Calculated properties

LDA run on AgNCO in Cmcm (remark: doubtful: it relaxed to a cell whose proportions differ from the given one's by over 8%) finished: minimum optical phonon frequency ω_min at the Γ point (imaginary modes negative) = 14.31 cm-1
r²SCAN run on Ni3Zn2Al in Cmmm finished: minimum optical phonon frequency ω_min at the Γ point (imaginary modes negative) = 134.9 cm-1
GGA-PBEsol run on LuAg2GaS4 in I-4 finished: minimum optical phonon frequency ω_min at the Γ point (imaginary modes negative) = 27.32 cm-1
r²SCAN run on HgCd3O4 in Pmmm, +3% uniaxial strain along [010], other dimensions held finished: minimum optical phonon frequency ω_min at the Γ point (imaginary modes negative) = 71.27 cm-1
rVV10 run on rhombohedral S in R-3 finished: minimum optical phonon frequency ω_min at the Γ point (imaginary modes negative) = 97.91 cm-1
GGA-PBEsol run on Ga2In2AlN5 in R-3m finished: minimum optical phonon frequency ω_min at the Γ point (imaginary modes negative) = 82.90 cm-1, orientationally averaged electronic relative permittivity εr,∞ = 8.419, static refractive index n(0) averaged over directions = 2.902
rVV10 run on ReSeTe in P3m1 finished: minimum optical phonon frequency ω_min at the Γ point (imaginary modes negative) = 90.93 cm-1
r²SCAN run on SrBiPO6 in P312 finished: minimum optical phonon frequency ω_min at the Γ point (imaginary modes negative) = 113.7 cm-1, orientationally averaged electronic relative permittivity εr,∞ = 3.928, static refractive index n(0) averaged over directions = 1.982, birefringence (ne − no) = -0.384
PET-OMAD-S (machine-learned potential) run on Cd4MgSe5 in I-4m2 finished: minimum optical phonon frequency ω_min at the Γ point (imaginary modes negative) = 32.73 cm-1
PET-OMat-S (machine-learned potential) run on MnAu5 in Cmmm finished: minimum optical phonon frequency ω_min at the Γ point (imaginary modes negative) = 56.36 cm-1
SevenNet-l3i5 (machine-learned potential) run on Ga4Al3P3Sb4 in R3m, +2.25% shear strain between [0001] and [1-100] finished: minimum optical phonon frequency ω_min at the Γ point (imaginary modes negative) = 29.91 cm-1
HSE06 run on TiZrMo2Si2 in I4mm finished: minimum optical phonon frequency ω_min at the Γ point (imaginary modes negative) = 146.6 cm-1
GGA-PBEsol run on Ti3HfC3N in Amm2 finished: minimum optical phonon frequency ω_min at the Γ point (imaginary modes negative) = 183.3 cm-1, dimensionless electron–phonon coupling λel-ph = 0.365, 300 K electron mean free path = 9.527 nm
r²SCAN run on In2O3 in C2/m, on the lattice of Y2O3 finished: minimum optical phonon frequency ω_min at the Γ point (imaginary modes negative) = -52.38 cm-1
SevenNet-0 (machine-learned potential) run on PtNiAl2 in I-4m2 finished: minimum optical phonon frequency ω_min at the Γ point (imaginary modes negative) = 97.98 cm-1
r²SCAN+D3(BJ) run on GeSbTe3 in R-3 finished: minimum optical phonon frequency ω_min at the Γ point (imaginary modes negative) = 39.23 cm-1
r²SCAN run on LaAlSi in I4_1md finished: minimum optical phonon frequency ω_min at the Γ point (imaginary modes negative) = 110.4 cm-1
GGA-PBEsol run on RbNaZnS2 in C2/c, on the lattice of CsNaZnS2 finished: minimum optical phonon frequency ω_min at the Γ point (imaginary modes negative) = 32.07 cm-1, orientationally averaged electronic relative permittivity εr,∞ = 4.092, static refractive index n(0) averaged over directions = 2.023
HSE06 run on zircon-type ScVO4 in I41/amd, at 2 GPa finished: minimum optical phonon frequency ω_min at the Γ point (imaginary modes negative) = 108.9 cm-1
GGA-PBEsol run on rhombohedral LaAlO3 finished: minimum optical phonon frequency ω_min at the Γ point (imaginary modes negative) = 27.67 cm-1, average lattice thermal conductivity at 300 K = 8.210 W/(m·K), κL perpendicular to c at 300 K = 7.460 W/(m·K), κL,c(300 K) = 9.712 W/(m·K), κl,avg (300 K, no isotope scattering) = 8.218 W/(m·K) [experiment: thermal conductivity 11.5 W/(m K) (295 K, dc heated bar), thermal conductivity 9 W/(m K) (295 K)]
HSE06 run on CaYC4 in Cmmm finished: minimum optical phonon frequency ω_min at the Γ point (imaginary modes negative) = 100.6 cm-1
GGA-PBEsol run on Li4PbSb2 in R-3m finished: minimum optical phonon frequency ω_min at the Γ point (imaginary modes negative) = 56.63 cm-1
HSE06 run on Ti2AuNi3Al2 in P-4m2 finished: minimum optical phonon frequency ω_min at the Γ point (imaginary modes negative) = -59.09 cm-1
GGA-PBEsol run on Mg5SSe4 in Immm, +3.6% uniaxial strain along [010] finished: minimum optical phonon frequency ω_min at the Γ point (imaginary modes negative) = 42.68 cm-1